First-principles data

Within DFT-LDA, CsCaCO3F (P-6m2) (on the lattice of CsPbCO3F) is found to have a mean electronic relative permittivity of 2.554, a long-wavelength refractive index (mean over directions) of 1.598 and a birefringence (extraordinary less ordinary index) of -0.120.
Within MS2, As3 Ga1 In3 P1 (Pmm2, no. 25) is found to have a volume of 26 Å³ per atom.
Ga1 Mg2 Pd2 (Immm, no. 71) was studied in r²SCAN, where its lattice constant a equals 4.059 Å, its lattice constant b equals 5.542 Å, its lattice constant c equals 7.705 Å, its density equals 6.346 g/cm³ and its mean distance to the nearest neighbour equals 2.594 Å.
Within GGA-PBEsol, HfSnTe4 (I-4) is found to have a bulk modulus of 15 GPa.
S2 Se2 Sn1 Zn2 (C2, no. 5) was studied in PBEsol+U, where its electron effective mass equals 0.19 electron masses.
Nb3 Ru1 (Fm-3m, no. 225) (10 GPa) was studied in OFR2, where its volume equals 16 Å³ per atom.
MgRuCuSn (F-43m) was studied in GGA-PBEsol, where its calculated band gap equals 0.0 eV.
Within RPA@r2SCAN, As1 S2 Sc3 (Immm, no. 71) is found to have a formation energy of -1.9 eV per atom.
CaScAg2Pb2 (P-3m1) was studied in HSE, where its bulk modulus equals 48 GPa.
Al1 In1 Se2 Te1 (Cm, no. 8) (-1.6% (001) biaxial strain) was studied in r2SCAN+D3(BJ), where its longest distance from Te to its first shell of neighbours equals 2.874 Å and its strain normal to the (001) plane equals 0.940 %.
Within rSCAN, Cu1 V3 (Cmmm, no. 65) (20 GPa) is found to have a density of states within about 0.2 eV of the Fermi level of 0.787 states/eV per atom and a mean Fermi velocity of 3.732 10⁵ m/s.
Ga3P2Sb (I-4m2) (+2.4% biaxial strain in the (001) plane) was studied in r²SCAN, where its calculated band gap equals 0.7 eV. Experimentally, Ga3P2Sb (alloy, F-43m) has a band gap of 1.7 eV (film, spectroscopic ellipsometry).
Mg1 Rh2 Zn1 (P4/mmm, no. 123) was studied in MACE-MPA-0 (machine-learned potential) (remark: without LO-TO splitting), where its highest zone-center phonon equals 275 cm⁻¹.
Within LAK, Pd2NiSn (Fm-3m) is found to have a volume of 16 Å³ per atom.
Within r²SCAN, S4 Sr5 Te1 (I4/m, no. 87) is found to have a static dielectric constant of 12.
Within r2SCAN+SOC, O2 Si1 (Pbca, no. 61) is found to have a volume of 8 Å³ per atom. When O2 Si1 (P3221) is measured, the volume is 12.55 Å³/atom (diffraction).